Calculations on a sheet of ReSSe (on the lattice of WSSe) with DFT (PBE) yield a near-Fermi-level density of states (DOS, window half-width ≈ 0.2 eV) of 0.355 states/eV per atom.
With SevenNet-l3i5 (machine-learned potential), we obtain for Rb3K3Au2O2 (space group P-4m2) (-2.4% uniaxial strain along [110]) an E_strained − E_unstrained of 1.391 meV atom⁻¹ and a uniaxial stress (tension positive) of -0.564 GPa.
Calculations on Sr2InPO6 (space group Fm-3m) with DFT (r2SCAN) (remark: doubtful) yield a reciprocal of the direction-averaged inverse hole effective mass of 1.067 m_0.
Calculations on Cu3SbSe4 (space group R3m) (at 3 GPa) with DFT (PBE) yield a length of lattice vector a of 3.910 angstrom, a lattice parameter c of 40.56 angstrom, a density of 5.829 g/cm3, a mean nearest-neighbour distance of 2.400 angstrom, a shortest bond length from Se to its first coordination sphere of 2.324 angstrom and a distance from Se to its farthest first-shell neighbor of 2.403 angstrom. In experiments on Cu3SbSe4 (sphalerite) at ambient pressure, the density is 6 g/cm³ (experimental).
With PET-OMat-S (machine-learned potential), we obtain for La3YAl4O12 (space group Im-3m) (at 6 GPa) (remark: without LO-TO splitting) a maximum zone-center phonon frequency (no LO-TO splitting) of 769 1/cm.
With hybrid DFT (HSE06), we obtain for monoclinic RbOH (space group P2_1/m) ((010) biaxial strain, ε = +0.75%) a computed bandgap of 4.94 eV.
With PBE+D3(BJ), we obtain for monoclinic Sn3S2Se4 (space group C2/m) ((100) biaxial strain, ε = +1.5%) a length of lattice vector a of 13.40 angstrom, a b of 3.839 angstrom, a lattice parameter c of 8.993 angstrom, a density of 5.460 g/cm3, a mean nearest-neighbour distance of 2.653 angstrom and a shortest bond length from Sn to its first coordination sphere of 2.597 angstrom.
Calculations on monoclinic Sr2RuNbO6 (space group C2/m) ((001) biaxial strain, ε = -0.8%) with DFT (PBEsol) yield a distance from Sr to its farthest first-shell neighbor of 3.062 angstrom and a strain perpendicular to the (001) plane of 0.844 %.
With DFT (r2SCAN), we obtain for InAl3N4 (space group Cm) (on the lattice of GaAl3N4) a mean nearest-neighbour distance of 1.869 angstrom and an average In-site bond length (4 nearest neighbors) of 2.059 angstrom.
Calculations on orthorhombic ScTaB2 (space group Pmn2_1) with DFT (PBEsol) yield a distance from Ta to its farthest first-shell neighbor of 2.618 angstrom.
Calculations on trigonal Cu2SSe (space group P3m1) ((0001) biaxial strain, ε = +2%) with DFT (PBEsol) yield a cell volume per atom of 18.4 Å^3/atom.
With MACE-MPA-0 (machine-learned potential), we obtain for tetragonal Ba2TaRuO6 (space group P4/mmm) (uniaxial strain ε = -2% along [100]) a cell volume per atom of 13.9 Å^3/atom.
Calculations on tetragonal PbHgS2 (space group I4/mcm) with DFT (r2SCAN) yield a reciprocal of the direction-averaged inverse hole effective mass of 0.386 m_0.
Calculations on rhombohedral Sc3AlN4 (space group R-3m) with DFT (PBEsol) yield a formation energy from the elements of -1.87 eV/atom.
With DFT (PBE), we obtain for HfSi (space group Cmmm) (started as Amm2) a formation energy from the elements of -0.46 eV/atom. When HfSi (Pnma) is measured, the formation enthalpy is -142 kJ/mol (298 K).
With DFT (PBEsol), we obtain for triclinic TiGe2S2O4 (space group P1) a computed bandgap of 2.27 eV.
With PBE+U, we obtain for cubic Mn2O3 (space group Ia-3) (uniaxial strain ε = -0.75% along [001]) a maximum spin magnetic moment on a single atom of 4.001 μB. As measured, unstrained Mn2O3 (Pbca) has an ordered moment of 3.5 μB (for Mn, 2 K, neutron powder diffraction).
With PBEsol0, we obtain for hexagonal PbTe (space group P6_3/mmc) a computed bandgap of 1.91 eV. Experimentally, PbTe (phase not stated) has a band gap of 0.29 eV (300 K, thermal band gap).
With MEAM (force field), we obtain for rhombohedral Fe2CoNi2 (space group R-3m) ((0001) biaxial strain, ε = -0.75%) a cell volume per atom of 11.2 Å^3/atom.
Calculations on orthorhombic GeSiO4 (space group Cmmm) ((001) biaxial strain, ε = +3%) with WC yield a computed bandgap of 2.56 eV.
Calculations on NbV4MoC6 (space group P-6m2) with DFT (PBEsol) yield a net spin moment of 0.05 μ_B/atom.
Calculations on monoclinic SnSSe (space group Cm) (+2% (001) biaxial strain, out-of-plane dimension fixed) with PBE+D3(BJ) (remark: doubtful) yield a reciprocal of the direction-averaged inverse hole effective mass of 0.447 m_0.
With vdW-DF-cx, we obtain for trigonal AlB5N4Sb2 (space group P3m1) a near-Fermi-level density of states (DOS, window half-width ≈ 0.4 eV) of 0.372 states/eV per atom.
With PET-OMAD-S (machine-learned potential), we obtain for Zn3HgSSe2Te (space group Pm) a lowest zone-centre optic mode frequency (negative when imaginary) of 15.29 1/cm.